DFT results

Formula	Space group	System	Theory	Remark	Result	experiment
monoclinic Ni$_3$Ga$_2$Sb$_2$	C2/m, no. 12	(110) surface plane, film thickness 7.3 Å	DFT-PBE	-	electron work function 4.4 eV	-
YScGeSiO7	P1	-	DFT-r2SCAN	doubtful: it includes the strain energy of another functional's geometry	energy of mixing ΔE$_{mix}$ (reference states: Y$_2$GeSiO$_7$ and Sc$_2$GeSiO$_7$, both in space group Cm) -4.164 meV per atom	-
MoSi2	-	(001) film, about 8 Å thick, with Al for the outermost Si	DFT-PBE	doubtful	density of electronic states g(E) within roughly 0.2 eV on either side of the Fermi level 0.716 states/eV per atom	-
cubic K$_8$SeS$_3$	Pm$\bar{3}$m, no. 221	-	PET-OMat-S+D3(BJ) (machine-learned potential)	-	K$_0$ 19 GPa	-
galena (lead sulphide)	-	(110) surface plane, film thickness 12.5 Å	GLLB-SC	-	computed band gap 2.1 eV	bulk PbS (Fm-3m): band gap 0.4 eV (298 K)
monoclinic NiPtCd$_2$Al$_8$	P2/m, no. 10	neutral Al vacancy ($\mathrm{V_{Al}}$) (next to 3 Cd and 1 Pt), 24 atoms per supercell	DFT-PBEsol	-	mean outward relaxation of the nearest neighbours around the defect -0.448 Å; max. displacement of host atoms 1.988 Å	-
cubic Pb$_4$TeS$_3$	Pm$\bar{3}$m, no. 221	-	DFT (LDA)	-	volume per atom 27 Å3/atom	-
lonsdaleite elemental silicon	-	-	SCC-DFTB (tight binding)	-	computed widest band gap in the vicinity of the Fermi level 1.256 eV; computed highest occupied to lowest unoccupied eigenvalue gap 1.256 eV	band gap 1.2 eV (4-layer polytype, optical transmission)
rutile-type silicon dioxide	-	neutral Si vacancy ($\mathrm{V_{Si}}$), Si-rich limit, 24-atom supercell	DFT (LDA)	doubtful: it includes the strain energy of another functional's geometry	formation enthalpy 14.7 eV	-
Bi2Sb2TeSe5	-	sheet	DFT-PBE	-	ionization potential 5.6 eV	-
orthorhombic Ag$_{11}$CuSn$_4$	Fmm2, no. 42	As replacing Sn ($\mathrm{As_{Sn}}$) (site 1 of 2), 1 in every 8 substituted	vdW-DF-cx	doubtful: it includes the strain energy of another functional's geometry	energy of substitution 0.4 eV	-
AgGaS2	-	(110) film, about 8 Å thick (on the ordered crystal's own axes)	DFT-r2SCAN	-	ionization potential 6.2 eV	-
rhombohedral Cd$_2$SSe	R3m, no. 160	(11$\bar{2}$0) surface plane, film thickness 4.2 Å	PBE+D3(BJ)	doubtful: it includes the strain energy of another functional's geometry	γ$_{surf}$ 0.5 J m⁻²	-
rhombohedral CuCdSn$_2$O$_6$	R3, no. 146	-	revPBE	doubtful: it includes the strain energy of another functional's geometry	ΔH$_f$ -1.1 eV per atom	-
tetragonal Li$_3$Cl$_2$I	I4/mmm, no. 139	(100) surface plane, film thickness 3.9 Å	DFT (LDA)	-	γ$_{surf}$ 0.2 J m⁻²	-
trigonal InGa$_2$As$_2$Sb	P3m1, no. 156	-	DFT-PBEsol	-	lowest zone-center optical phonon frequency (negative if imaginary) 41.13 1/cm	-